DFT results

[DFT-PBE] WMoO6 (Pmc2_1): effective mass of electrons = 0.80 m₀
[DFT (LDA)] ScMnAu4 (C2/m), (010) surface, 3.6 Å thin film: work function Φ = 4.56 eV
[DFT-PBE] InAl2As3 (P3m1), (11-20) surface, 8.3 Å thin film: avg. NN distance r_NN = 2.494 angstrom, slab thickness d between the centres of the outermost atoms = 7.157 angstrom, smallest interatomic separation = 2.448 angstrom
[PBEsol+D3(BJ)] Cd2As2O7 (cadmium pyroarsenate), (110)-oriented film, ~11 Å thick: calculated bandgap energy = 1.89 eV
[rev-vdW-DF2] TaWS2Se2 (P3m1): electronic density of states near the Fermi level (within about 0.4 eV) = 0.356 states/eV per atom
[DFT-PBEsol] Ga3Al4P7 (R3m), neutral copper at an interstitial site, 42-site supercell, all Δμ = 0 relative to the elemental phases: E_f = 1.72 eV
[PBE+D3(BJ)] Na3Cl2Br (P-6m2), (11-20) surface, 4.0 Å thin film: ionization potential (IP) = 6.99 eV
[DFT (r2SCAN)] In4P2AsSb (R3m), neutral missing phosphorus atom (site 2 of 2), 32-atom supercell (remark: doubtful): total spin magnetic moment of the cell = 0.481 μB, largest atomic spin magnetic moment = 0.059 μB
[DFT (LDA)] TaNbTiVO8 (Cm): average volume per atom = 12.3 Å³/atom
[HSE06@PBE] BSbO4 (I4_1/amd), (110) surface, 8.9 Å thin film: electron affinity (EA) = 6.13 eV
[DFT-PBE] enargite-type copper thiophosphate: length of lattice vector a = 7.311 angstrom, lattice parameter b = 6.370 angstrom, unit-cell edge length c = 6.103 angstrom, calculated density = 4.088 g cm⁻³, avg. NN distance r_NN = 2.182 angstrom, avg. distance from P to its 4 NNs = 2.115 angstrom [lab value: a = 7.289, b = 6.334, c = 6.083 Å (single crystal, 296 K, single-crystal XRD, on the paper's own axes)]
[DFT (r2SCAN)] NbCd3 (Pm-3m): electronic density of states near the Fermi level (within about 0.2 eV) = 0.409 states/eV per atom, Fermi-surface average of v_F = 4.941 10⁵ m/s